Formula & Space group & System & measured & Theory & Remark & Theoretical bandgap energy [eV] \\
\hline
GeSbTe & No. 164 & - & - & vdW-DF3-opt2 & - & 0.0 \\
Cu$_2$NOF$_5$ & No. 9 & - & - & HSE06 & - & 3.0 \\
In$_3$Te$_4$Br & No. 5 & - & - & r2SCAN+rVV10 & - & 1.2 \\
Rb$_2$Ba$_2$OTe$_2$ & No. 139 & - & - & GW (G0W0@HSE06) & - & 4.5 \\
MgAl$_2$SiN$_4$ & No. 31 & - & - & r2SCAN & - & 4.9 \\
manganese zirconium selenide (MnZrSe$_3$) & No. 129 & - & - & r2SCAN+rVV10 & - & 0.0 \\
Ba3YWAs5 & P-1 & - & - & HSE06 & - & 0.7 \\
BiV5O10 & P1 & - & - & r2SCAN+U & - & 0.1 \\
calcium tin iodide (Ca$_2$SnI$_3$) & No. 156 & - & - & HSE06 & - & 1.3 \\
Al$_3$O$_4$(OH) & No. 9 & - & - & r2SCAN & - & 6.9 \\
cerium manganese iron boride (CeMnFeB$_6$) & No. 44 & - & - & HSE06 & - & 0.0 \\
scandium tin oxide (Sc$_2$SnO$_5$) & No. 14 & NM calculation & - & r2SCAN & - & 3.1 \\
calcium silver copper chloride (CaAgCuCl$_4$) & No. 136 & - & - & r2SCAN & - & 2.0 \\
BF3·HF & P-1 & - & - & GW (G0W0@r2SCAN) & - & 14.2 \\
bismuth oxide (BiO$_2$) & No. 15 & - & optical gap 2.0 eV (at an unstated temperature) & G0W0 with spin-orbit coupling & - & 2.5 \\
Cd$_3$InCr$_8$AsSe$_3$S$_{12}$ & No. 6 & - & - & HSE06 & - & 1.2 \\
barium sulfide (BaS$_2$) & No. 140 & - & BaS2 (C2/c): band gap 2.7 eV (film, 295 K, optical transmission) & HSEsol & - & 2.1 \\
VCo4 & I4/m & - & - & r2SCAN & - & 0.0 \\
barium hafnium selenide (BaHfSe$_3$) & No. 62 & - & - & r2SCAN+rVV10 & - & 1.2 \\
In$_2$Ge$_2$S$_3$ & No. 17 & - & - & r2SCAN+rVV10 & - & 0.3 \\
NaNO$_3$ & No. 212 & - & - & GW (G0W0@r2SCAN) & - & 9.6 \\
niobium chromium carbide (NbCrC) & No. 129 & - & - & r2SCAN & - & 0.0 \\
LiAgSn$_2$F$_{10}$·2H$_2$O & No. 1 & - & - & HSE06 & - & 3.9 \\
strontium molybdenum telluride (Sr$_3$MoTe$_5$) & No. 38 & - & - & r2SCAN & - & 0.0 \\
Be3Zn3P4 & P-43m & - & - & HSE06 & - & 0.4 \\
Cd$_6$BeCoCr$_{16}$S$_{32}$ & No. 156 & - & - & HSE06 & - & 1.9 \\
tungsten rhenium osmium carbide (WRe$_4$OsC$_4$) & No. 187 & - & - & r2SCAN & - & 0.0 \\
La$_3$Sm$_2$ErTh$_5$O$_{17}$ & No. 160 & - & - & r2SCAN0 & 4f levels left out & 0.0 \\
CuIn$_2$AsSe$_2$ & No. 119 & - & - & r2SCANh & - & 0.4 \\
CaLa2IrO6 & Pc & - & - & r2SCAN & - & 0.2 \\
In2TaO5 & Pc & - & - & r2SCAN & - & 1.2 \\
LiCuMgSiS$_4$ & No. 82 & - & - & r2SCAN & - & 2.8 \\